Calculated properties

Within r2SCAN+rVV10 shifted to the HSE06 gap, Tl2ZnBr3Cl in P21/m is found to have a refractive index at long wavelengths of 2.04, an electronic permittivity of 4.18, a refractive index at 589 nm of 2.12, a birefringence at long wavelengths of 0.080, a birefringence at 589 nm of 0.091 and a Abbe number of 20.
Within r2SCAN shifted to the HSE06 gap, cubic PuNpRb$_{2}$O$_{6}$ in Fm-3m, No. 225 is found to have a refractive index at long wavelengths of 2.17, an electronic permittivity of 4.69, a refractive index at 589 nm of 2.27, a Abbe number of 13, an onset of direct absorption at 1 per μm of 3.04 eV and a theoretical onset above band gap of 0.29 eV.
triclinic WK$_{4}$O$_{5}$ in P-1, No. 2 was studied in r2SCAN shifted to the HSE06 gap, where its refractive index at long wavelengths equals 1.75, its electronic permittivity equals 3.05, its refractive index at 589 nm equals 1.78, its birefringence at long wavelengths equals 0.060, its birefringence at 589 nm equals 0.070 and its Abbe number equals 32.
rhombohedral SnTlNa$_{2}$Br$_{6}$ in R3, No. 146 was studied in r2SCAN+rVV10 shifted to the HSE06 gap, where its refractive index at long wavelengths equals 2.35, its electronic permittivity equals 5.51, its refractive index at 589 nm equals 1.84, its birefringence at long wavelengths equals 0.112, its birefringence at 589 nm equals 0.022 and its onset of direct absorption at 1 per μm equals 0.77 eV.
Within r2SCAN shifted to the HSE06 gap+SOC, monoclinic BiLa$_{2}$Rb$_{3}$Se$_{6}$ in C2/m, No. 12 is found to have a refractive index at long wavelengths of 2.46, an electronic permittivity of 6.05, a refractive index at 589 nm of 2.75, a birefringence at long wavelengths of 0.182, a birefringence at 589 nm of 0.288 and a Abbe number of 4.4.
NaTlTeCl6 in P-31c was studied in r2SCAN+rVV10 shifted to the HSE06 gap, where its refractive index at long wavelengths equals 2.04, its electronic permittivity equals 4.18, its refractive index at 589 nm equals 2.18, its birefringence at long wavelengths equals 0.017, its birefringence at 589 nm equals 0.023 and its Abbe number equals 9.3.
MgCdS2 in P3m1 was studied in r2SCAN shifted to the HSE06 gap, where its refractive index at long wavelengths equals 2.12, its electronic permittivity equals 4.48, its refractive index at 589 nm equals 2.21, its birefringence at long wavelengths equals 0.017, its birefringence at 589 nm equals 0.014 and its Abbe number equals 16.
Within r2SCAN+U shifted to the HSE06 gap, monoclinic WNa$_{3}$F$_{8}$ in C2/c, No. 15 is found to have a refractive index at long wavelengths of 1.52, an electronic permittivity of 2.32, a refractive index at 589 nm of 1.54, a birefringence at long wavelengths of 0.025, a birefringence at 589 nm of 0.027 and a Abbe number of 55.
monoclinic Al$_{2}$MnI$_{2}$Br$_{6}$ in C2/m, No. 12 was studied in r2SCAN+U+rVV10 shifted to the HSE06 gap, where its refractive index at long wavelengths equals 1.87, its electronic permittivity equals 3.48, its refractive index at 589 nm equals 1.91, its birefringence at long wavelengths equals 0.094, its birefringence at 589 nm equals 0.108 and its Abbe number equals 28.
Within r2SCAN shifted to the HSE06 gap+SOC, Bi2(SO4)3 in R-3 is found to have a refractive index at long wavelengths of 1.73, an electronic permittivity of 2.98, a refractive index at 589 nm of 1.76, a birefringence at long wavelengths of 0.017, a birefringence at 589 nm of 0.019 and a Abbe number of 28.
BaUON2 in P4/mmm was studied in r2SCAN shifted to the HSE06 gap, where its refractive index at long wavelengths equals 2.85, its electronic permittivity equals 8.11, its refractive index at 589 nm equals 3.11, its birefringence at long wavelengths equals 0.652, its birefringence at 589 nm equals 0.792 and its onset of direct absorption at 1 per μm equals 1.72 eV.
Within r2SCAN+rVV10 shifted to the HSE06 gap, triclinic C$_{14}$H$_{9}$F$_{3}$N$_{3}$ in P-1, No. 2 is found to have a refractive index at long wavelengths of 1.81, an electronic permittivity of 3.27, a refractive index at 589 nm of 1.88, a birefringence at long wavelengths of 0.386, a birefringence at 589 nm of 0.478 and an onset of direct absorption at 1 per μm of 1.64 eV.
monoclinic ThPbK$_{2}$Te$_{4}$ in P2/m, No. 10 was studied in r2SCAN+rVV10 shifted to the HSE06 gap, where its refractive index at long wavelengths equals 2.71, its electronic permittivity equals 7.32, its refractive index at 589 nm equals 3.13, its birefringence at long wavelengths equals 0.300, its birefringence at 589 nm equals 0.539 and its onset of direct absorption at 1 per μm equals 2.39 eV.
cubic GeF$_{3}$ in Fm-3m, No. 225 was studied in r2SCAN shifted to the HSE06 gap, where its refractive index at long wavelengths equals 1.53, its electronic permittivity equals 2.34, its refractive index at 589 nm equals 1.55, its Abbe number equals 33, its onset of direct absorption at 1 per μm equals 5.81 eV and its theoretical onset above band gap equals 0.65 eV.
Within r2SCAN+rVV10 shifted to the HSE06 gap, tetragonal SnCs$_{2}$IBr$_{5}$ in I4mm, No. 107 is found to have a refractive index at long wavelengths of 1.94, an electronic permittivity of 3.77, a refractive index at 589 nm of 2.07, a birefringence at long wavelengths of 0.053, a birefringence at 589 nm of 0.167 and an onset of direct absorption at 1 per μm of 2.18 eV.
Within r2SCAN+rVV10 shifted to the HSE06 gap, hexagonal molybdenum(IV) sulfide in P-6m2, No. 187 is found to have a refractive index at long wavelengths of 3.27, an electronic permittivity of 10.7, a refractive index at 589 nm of 4.13, a birefringence at long wavelengths of 0.833, a birefringence at 589 nm of 1.788 and an onset of direct absorption at 1 per μm of 2.14 eV. In experiments on MoS2 (P63/mmc), the electronic permittivity is 15.2 (single crystal, in the basal plane, oscillator fit to polarized infrared reflectance) and the size of the birefringence is 2.3 (single crystal). In experiments on MoS2 (molybdenite, P63/mmc), the refractive index is 4.7 (at 589.3 nm).